First-principles data

At the DFT (PBE) level, Zr2GeSiO8 in I-4, tetragonal (-1% biaxial strain in the (001) plane) shows a volume of 10.3 Å³/atom.
At the DFT (PBE) level, MgCdSTe in R3m, rhombohedral (-1% biaxial strain in the (11-20) plane) shows a volume of 29.1 Å³/atom.
At the MACE-MPA-0 (machine-learned potential) level, RuPt2NiSi4 in Pm, monoclinic shows a volume of 14.2 Å³/atom.
At the optB86b-vdW level, HfZrRe2Si2 in Pm, monoclinic shows a volume of 15.9 Å³/atom.
According to GFN1-xTB (tight binding), ordered Al0.75In0.25P in P-43m, cubic (+1% biaxial strain in the (001) plane) has a volume of 22.8 Å³/atom.
At the rigid-ion Morse (force field) level, Ba3ZrTi2O9 in P4mm, tetragonal (remark: doubtful) shows a volume of 13.5 Å³/atom.
According to DFT (PBE), Cu2H2OS in Pm, monoclinic (+0.8% biaxial strain in the (001) plane) has a volume of 11.9 Å³/atom.
At the optB88-vdW level, Cd5SSe2Te2 in R3m shows a volume of 31.6 Å³/atom.
According to DFT (PBE), antiperovskite Cr3GaN in Pm-3m (-1.2% biaxial strain in the (001) plane) has a volume of 11.0 Å³/atom.
At the PET-OMat-S (machine-learned potential) level, WTiO4 in Cmmm, orthorhombic (remark: doubtful: it relaxed to a cell whose proportions differ from the given one's by over 8%) shows a volume of 11.5 Å³/atom.
According to TPSS, RuPt in R-3m, rhombohedral (-0.5% biaxial strain in the (0001) plane) has a volume of 14.3 Å³/atom.
At the DFT (PBEsol) level, ordered ZnS0.75Se0.25 in Pm, monoclinic shows a volume of 20.0 Å³/atom.
According to LAK, AuSbSSe in R3m has a volume of 30.1 Å³/atom.
According to rev-vdW-DF2, WPF in P-6m2, hexagonal has a volume of 15.0 Å³/atom.
According to Stillinger-Weber (force field), Zn2SeTe in P3m1 has a volume of 25.6 Å³/atom.
At the PET-OMat-S (machine-learned potential) level, CeLaFe2Pb2 in P4mm, tetragonal shows a volume of 25.4 Å³/atom.
At the DFT (PBEsol) level, TiMoN in P3m1, trigonal shows a volume of 12.0 Å³/atom.
At the MACE-MPA-0 (machine-learned potential) level, Al4GeO8 in C2/m, monoclinic shows a volume of 10.2 Å³/atom.
At the DFT (PBEsol) level, NbBGe2 in P3m1, trigonal shows a volume of 16.6 Å³/atom.
According to PET-OMAD-S (machine-learned potential), rock salt vanadium nitride has a volume of 8.4 Å³/atom. Experiment gives it a volume of 8.79 Å³/atom (diffraction).
According to DFT (PBEsol), Au2AgSn in P-6m2, hexagonal (+0.8% biaxial strain in the (0001) plane) has a volume of 21.4 Å³/atom.
At the rev-vdW-DF2 level, TiMo2ReTe8 in P-6m2, hexagonal (at 4 GPa) shows a volume of 23.9 Å³/atom.
At the DFT (PBE) level, cubic barium chloride in Fm-3m, cubic (+1.5% uniaxial strain along [001]) shows a volume of 33.6 Å³/atom. In the lab, unstrained BaCl2 (Fm-3m) shows a volume of 32.95 Å³/atom (diffraction).
At the RPBE level, magnesium germanium nitride (MgGeN2) in P2_1/c, monoclinic shows a volume of 13.2 Å³/atom.
At the DFT-LDA level, ZnSiN2 in P3m1 shows a volume of 10.2 Å³/atom.
At the DFT (PBEsol) level, Au3Cl2Br in I4/mmm shows a volume of 21.3 Å³/atom.
According to DFT (PBE), GeSiCSn in P3m1, trigonal has a volume of 17.5 Å³/atom.
At the PET-OMAD-S (machine-learned potential) level, BiInS2Te in Imm2, orthorhombic (at 1 GPa) shows a volume of 28.7 Å³/atom.
At the MACE-MPA-0 (machine-learned potential) level, BaSrTi2S6 in P-6m2, hexagonal shows a volume of 22.9 Å³/atom.
At the PET-OMat-S (machine-learned potential) level, Ru3NiSi8 in R-3m shows a volume of 14.8 Å³/atom.
According to DFT (PBEsol), MnAu in R-3m, rhombohedral (remark: not the ground state) has a volume of 16.1 Å³/atom.
According to MACE-MPA-0 (machine-learned potential), La2ScBiO6 in Fm-3m has a volume of 15.4 Å³/atom.